Simulation summary

According to GGA-PBEsol, delafossite CoPdO2 (+1.5% uniaxial deformation along [0001], cell otherwise fixed) has a min. optical phonon freq. at Γ (imag. as negative) of 158.2 cm-1, a 300 K lattice-scattering resistivity in the basal plane of 3.276 μΩ cm, a c-axis ρ_e-ph at 300 K of 263.5 μΩ cm, a λ of 0.053 and an electronic mean free path at T = 300 K of 44.10 nm. Experiment gives unstrained CoPdO2 (R-3m) a resistivity of 1070 μΩ cm (single crystal, along c, 300 K). Experiment gives unstrained CoPdO2 (delafossite, R-3m) a resistivity of 2.6 μΩ cm (in the basal plane, 300 K, transport).